1. half-Heusler titanium nickel tin: PBE+D3 E_f -0.5 eV/atom
2. D022 TaPd3 (I4/mmm): r2SCAN, corrected for spin-orbit coupling E_f -0.5 eV/atom [experiment: formation enthalpy = -0.3742 eV/atom (direct synthesis calorimetry at 1473 K)]
3. Ni3Sn-type lanthanum trialuminide: r2SCAN+D4 E_f -0.5 eV/atom [experiment: formation enthalpy = -176 kJ/mol (powder, direct calorimetry)]
4. Rb2CO3 (rubidium carbonate) (P2_1/c): optB88-vdW E_f -1.9 eV/atom [experiment: formation enthalpy = -1133 kJ/mol (monoclinic, 298 K)]